ReSTe in P-6m2 by PBE (remark: doubtful: it includes the strain energy of another functional's geometry) => energy of formation 0.07 eV/atom
NbNiSi in F-43m, (111)-plane biaxial strain: -2.25% by SevenNet-0 (machine-learned potential) => energy relative to the unstrained cell 5.168 meV/atom, mean in-plane stress, positive in tension -2.653 GPa
Li2Pb2Mg2O5 in P-3m1 by revTPSS => calculated band gap 0.23 eV
antiperovskite La3AlC by PET-MAD-S 1.6 (machine-learned potential) => shear modulus (Hill average) 42.17 GPa, Young's modulus (Hill average) 104.2 GPa, elastic constant C11 130.2 GPa, elastic constant C12 33.51 GPa, elastic constant C44 38.49 GPa, Poisson's ratio (Hill average) 0.236
NbZr2TiO8 in P-4m2 by PBE (remark: doubtful) => density of states within about 0.4 eV of the Fermi level 0.304 states/eV per atom, spin polarisation near the Fermi level 35.85 %
ordered Mo0.25W0.75Te2 in Imm2, uniaxially strained by -2.25% along [001] by rev-vdW-DF2 => hole mass (harmonic mean over directions) 0.546 m_e, energy relative to the unstrained cell 5.318 meV/atom, uniaxial stress, positive in tension -2.987 GPa
Pb2BiVO6 in P4/mmm, external pressure of 6 GPa by PBEsol (remark: not the ground state) => lattice constant a 4.094 Å, lattice constant c 8.011 Å, density 9.527 g/cm³, mean distance to the nearest neighbour 2.097 Å, shortest distance from Bi to its first shell of neighbours 2.047 Å, longest distance from Bi to its first shell of neighbours 2.212 Å
MgZn2SeTe2 in P3m1 by PBE (remark: without LO-TO splitting) => top optical phonon 298 cm-1
Y3Sc2InN6 in P2/m by LAK (remark: doubtful: it includes the strain energy of another functional's geometry) => energy of formation -1.57 eV/atom
SnGeBi4Te8 in C2/m, (001)-plane biaxial strain: -1.5% by r2SCAN+rVV10 => density of states within about 0.4 eV of the Fermi level 0.419 states/eV per atom
B5N3Sb2 in R3m by LDA (remark: doubtful: it includes the strain energy of another functional's geometry) => energy of formation 0.13 eV/atom
Ca3SiO in Imma, (001)-plane biaxial strain: +1% by PET-OMAD-S (machine-learned potential) => volume 20.5 Å³/atom; vs observed: unstrained Ca3SiO (Pnma): volume = 20.98 Å³/atom (diffraction)